[G0W0+BSE] Sr3BPO3 (P63/mmc): lowest direct exciton binding energy = 0.605 eV, index of refraction at 589 nm (excitons included) = 2.243
[HSE] Ga₂Se₂Te (Immm): atomic volume = 25.1 Å³/atom; vs measured: Ga2Se2Te (I41md): volume 28.26 Å³/atom (diffraction)
[WC] CdSnSe2 (P4/mmm), on the lattice of CdHgSe2 (remark: without LO-TO splitting): maximum zone-center phonon frequency (no LO-TO splitting) = 167 cm-1
[r2SCAN+D3(BJ)] BiAlSe3 (R3m): atomic volume = 24.8 Å³/atom